Computed values

When scheelite-type ZrGeO4 is calculated with r2SCANh, the V/N is 10.4 Å^3/atom. Measurements on it find a volume of 10.41 Å³/atom (diffraction). When AlB2-type HoB2 is calculated with BEEF-vdW, the V/N is 11.9 Å^3/atom. Experiment gives it a volume of 11.85 Å³/atom (diffraction). When FeB-type ThSi is calculated with DFT-HSE06, the V/N is 24.2 Å^3/atom. In experiments on it, the volume is 24.08 Å³/atom (diffraction). When ThOTe (space group P4/nmm) is calculated with optB86b-vdW, the V/N is 21.6 Å^3/atom. In experiments on ThOTe (P4/nmm), the volume is 21.27 Å³/atom (100 K, diffraction). When alamosite (PbSiO3) is calculated with r2SCAN+D3, the V/N is 14.7 Å^3/atom. When it is measured, the volume is 14.93 Å³/atom (diffraction). When cubic perovskite BaTiO3 is calculated with HSE06+D3, the V/N is 12.2 Å^3/atom. Measurements on it find a volume of 12.86 Å³/atom (diffraction). We ran revTPSS on Ca2MgSi2O7 (space group P-42_1m) and found that its V/N is 12.9 Å^3/atom. Experiment gives it a volume of 12.81 Å³/atom (297 K, diffraction). When Rb4Ge(P2S6)2 (space group C2/c) is calculated with AM05, the V/N is 30.5 Å^3/atom. Experiment gives it a volume of 27.35 Å³/atom (293 K, diffraction).